Calculated properties

compound; symmetry; system; theory; remark; mean atomic volume [Å^3/atom]; experiment
beryllonite (NaBePO4); P21/c; -; HSE06+D3; -; 10.4; volume 10.65 Å³/atom (diffraction)
Ba3NiSb2O9; P63mc; -; B3LYP; -; 14.4; volume 14.15 Å³/atom (diffraction)
A15 Zr3Au; -; -; MACE-MPA-0 (a learned potential that was trained on PBE), at its own relaxed structure and not DFT's; -; 20.6; volume 20.64 Å³/atom (diffraction)
monoclinic KClO3; -; -; PET-OMATPES (a learned potential that was trained on r²SCAN), at its own relaxed structure and not DFT's; -; 16.8; volume 17.05 Å³/atom (diffraction)
monoclinic Bi3O4Cl; C2/c; -; r²SCAN+D3; -; 18.6; volume 18.66 Å³/atom (293 K, diffraction)
columbite CoNb2O6; -; -; r²SCAN0; -; 11.2; volume 11.32 Å³/atom (diffraction)
1T-PtS2; P-3m1; -; vdW-DF2; -; 21.4; volume 18.26 Å³/atom (diffraction)
tetragonal CsAg5Te3; P42/mnm; -; DFT (PBE); -; 28.6; volume 27.51 Å³/atom (diffraction)
orthorhombic CsSmCdSe3; Cmcm; -; r²SCANh; -; 32.9; volume 31.66 Å³/atom (153 K, diffraction)
hexagonal VCo3; P63/mmc; -; BEEF-vdW; -; 11.2; VCo3 (P6/mmm): volume 11.21 Å³/atom (diffraction)
ScAu2; I4/mmm; -; MS2; -; 17.9; -
sperrylite (PtAs2); -; -; PBE0; -; 17.8; volume 17.70 Å³/atom (diffraction)
3C-SiC; F-43m; on the r2SCAN structure; AFQMC; in a supercell of 8 atoms, carried to the infinite crystal by the RPA; 10.4; volume 10.35 Å³/atom (diffraction)
CuH; P63mc; -; r²SCANh; -; 7.9; volume 8.36 Å³/atom (diffraction)
TiBe12; I4/mmm; -; DFT-LDA; -; 8.2; -
covellite CuS; P63/mmc; -; MACE-MPA-0 (a learned potential that was trained on PBE), at its own relaxed structure and not DFT's; -; 17.1; volume 16.82 Å³/atom (55 K, diffraction)